Calculated properties

Experimentally, Co (Fm-3m) has a Young's modulus of 199.7 GPa (β (fcc), 298 K), a C11 of 225 GPa (298 K), a C12 of 160 GPa (298 K), a C44 of 92 GPa (298 K) and a Poisson's ratio of 0.337 (β (fcc), 298 K). Experimentally, Co (P63/mmc) has a shear modulus of 75 GPa. Calculations on fcc Co with EAM (force field) yield an isotropic shear modulus μ (Hill approximation) of 59.93 GPa, a polycrystalline Young's modulus (Hill) of 161.5 GPa, a second-order elastic constant C11 of 213.5 GPa, a second-order elastic constant C12 of 157.5 GPa, a second-order elastic constant C44 of 99.10 GPa and a Poisson's ratio from the Hill-averaged bulk and shear moduli of 0.347.
With PET-OMat-S (machine-learned potential), we obtain for AlNi2Ti2Sb (R3m) an isotropic shear modulus μ (Hill approximation) of 72.66 GPa, a polycrystalline Young's modulus (Hill) of 180.7 GPa, a second-order elastic constant C11 of 210.7 GPa, a second-order elastic constant C12 of 68.05 GPa, a second-order elastic constant C13 of 71.14 GPa and a second-order elastic constant C33 of 215.3 GPa.